Simulation summary

Q: What does PET-MAD-S 1.6 (machine-learned potential) give for HfSiTe<sub>4</sub> (space group Cmc2<sub>1</sub>)?
A: The volume is 30.1 Å³/atom.

Q: What does PBE+D3(BJ) give for HK<sub>3</sub>Te (space group Pm-3m)?
A: The volume is 29.3 Å³/atom.

Task: estimate the GGA-PBE result for ordered Hf<sub>0.5</sub>Zr<sub>0.5</sub>Si (space group Pmc2<sub>1</sub>).
Answer: volume 17.5 Å³/atom

Task: estimate the MACE-MPA-0 (machine-learned potential) result for Ge<sub>3</sub>Si<sub>2</sub>Sn (space group I-4m2).
Answer: volume 23.9 Å³/atom

Task: estimate the GGA-PBEsol result for AlB3P4 (space group P-43m).
Answer: volume 13.7 Å³/atom

Task: estimate the r²SCAN result for In3GaN4 (space group Cm).
Answer: volume 14.5 Å³/atom

Q: What does GGA-PBE give for CdSb<sub>2</sub>Sn (space group R3m)?
A: The volume is 36.3 Å³/atom.

Q: What does GGA-PBE give for Al<sub>5</sub>N<sub>6</sub>Y (space group P2/m)?
A: The volume is 9.6 Å³/atom.

Q: What does PBE+D3(BJ) give for Mg2ZnHgSeTe3 (space group Pm)?
A: The volume is 30.3 Å³/atom.

Task: estimate the r²SCAN result for ordered AgMg<sub>2</sub>GaSe<sub>3.5</sub>S<sub>0.5</sub> (space group Pm).
Answer: volume 25.1 Å³/atom

In the lab, Co (Fm-3m) shows a volume of 11.13 Å³/atom (291 K, diffraction).
Task: estimate the SevenNet-0 (machine-learned potential) result for β-Co.
Answer: volume 10.9 Å³/atom

Measurements on AlSb (F-43m) find a volume of 28.86 Å³/atom (diffraction).
Q: What does PBE+D3 give for zinc-blende AlSb?
A: The volume is 29.6 Å³/atom.

Experiment gives HgPd (P4/mmm) a volume of 16.95 Å³/atom (diffraction).
Task: estimate the DFT-LDA result for L10 HgPd.
Answer: volume 16.5 Å³/atom

Q: What does AM05 give for Br<sub>12</sub>CsPb<sub>4</sub>Tl<sub>3</sub> (space group Pm)?
A: The volume is 36.9 Å³/atom.

Task: estimate the r²SCAN result for Ag<sub>5</sub>CuSn<sub>6</sub> (space group R-3).
Answer: volume 22.4 Å³/atom

Q: What does SevenNet-l3i5 (machine-learned potential) give for IrRu (space group R-3m)?
A: The volume is 14.2 Å³/atom.

Q: What does PET-MAD-S 1.6 (machine-learned potential) give for ordered TlAlPSb<sub>0.75</sub>As<sub>0.25</sub> (space group P3m1)?
A: The volume is 27.3 Å³/atom.

Measurements on GaSe (P63/mmc) find a volume of 24.24 Å³/atom (diffraction).
Task: estimate the PBE+D3(BJ) result for β-GaSe (space group P63/mmc).
Answer: volume 24.6 Å³/atom

Task: estimate the PET-OMat-S (machine-learned potential) result for BrC<sub>2</sub>Y<sub>3</sub> (space group P-3m1).
Answer: volume 19.8 Å³/atom

In the lab, O5V2 (Pmmn) shows a volume of 12.65 Å³/atom (diffraction).
Q: What does GGA-PBEsol give for alpha-O<sub>5</sub>V<sub>2</sub> (space group Pmmn)?
A: The volume is 12.6 Å³/atom.

Measurements on CoFe (Pm-3m) find a volume of 11.66 Å³/atom (diffraction).
Task: estimate the GGA-PBE result for CoFe (space group P-6m2) (remark: doubtful).
Answer: volume 10.3 Å³/atom

Task: estimate the PET-OMAD-S (machine-learned potential) result for C<sub>2</sub>CrTa (space group P-6m2).
Answer: volume 11.4 Å³/atom

Task: estimate the GGA-PBEsol result for ZrScBC2 (space group Cmcm).
Answer: volume 11.6 Å³/atom

Experiment gives K2AlF5 (P4/mmm) a volume of 16.45 Å³/atom (diffraction).
Task: estimate the GGA-PBEsol result for K2AlF5 (space group P4/mmm).
Answer: volume 16.1 Å³/atom